First-principles data

compound	symmetry	case	functional	result	measured
3R-calcium digermanide	-	-	GGA-PBEsol	V/N 23.4 Å^3/atom	-
rhombohedral cadmium chloride	No. 166	+1.6% uniaxial strain along [11-20]	PBE+D3(BJ)	min. optical phonon freq. at Γ (imag. as negative) 125.0 cm^-1; directionally averaged lattice thermal conductivity κ_L at 300 K 2.173 W/m·K; lattice thermal conductivity κ_⊥ (normal to c) at 300 K 2.833 W/m·K; lattice thermal conductivity parallel to c (300 K) 0.853 W/m·K; directionally averaged lattice thermal conductivity at 300 K without isotope scattering 2.187 W/m·K	-
hexagonal BeZrSi	No. 194	-	GGA-PBEsol	incompressibility 147 GPa	-
rhombohedral potassium niobate	-	+0.5% uniaxial strain along [0001]	GGA-PBEsol	min. optical phonon freq. at Γ (imag. as negative) 178.0 cm^-1; directionally averaged lattice thermal conductivity κ_L at 300 K 8.119 W/m·K; lattice thermal conductivity κ_⊥ (normal to c) at 300 K 8.287 W/m·K; lattice thermal conductivity parallel to c (300 K) 7.783 W/m·K; directionally averaged lattice thermal conductivity at 300 K without isotope scattering 8.166 W/m·K	unstrained KNbO3 (orthorhombic, Amm2): thermal conductivity = 4 W/(m K)
α-Sn	Fd-3m	-0.5% biaxial strain in the (001) plane	r²SCAN	V/N 35.2 Å^3/atom	unstrained Sn (Fd-3m): volume = 34.19 Å³/atom (diffraction)
MgTe	F-43m	-	HSE06@PBE	calculated energy gap 3.23 eV	band gap = 3.4 eV (zincblende, direct, low temperature)
B1 cesium bromide	-	-	GGA-PBEsol	incompressibility 13 GPa	CsBr (cubic, Pm-3m): bulk modulus = 16 GPa (polycrystal, 293 K)
L12 AgAu3	Pm-3m	-	GGA-PBE	ΔE_f -0.04 eV/atom	-
WRe	Pm-3m	-	r²SCAN	V/N 15.4 Å^3/atom	-
trigonal Al2Cu	No. 164	-	GGA-PBEsol	product of resistivity and electron mean free path in the ab plane 8.889 10⁻¹⁶ Ω m²; ρ_0λ along c 13.21 10⁻¹⁶ Ω m²	-
HAlO2	Pmn21	-	GW (G0W0 from PBE)	calculated energy gap 8.88 eV	-
KLiSe	P4/nmm	-	SCAN	calculated energy gap 3.21 eV	-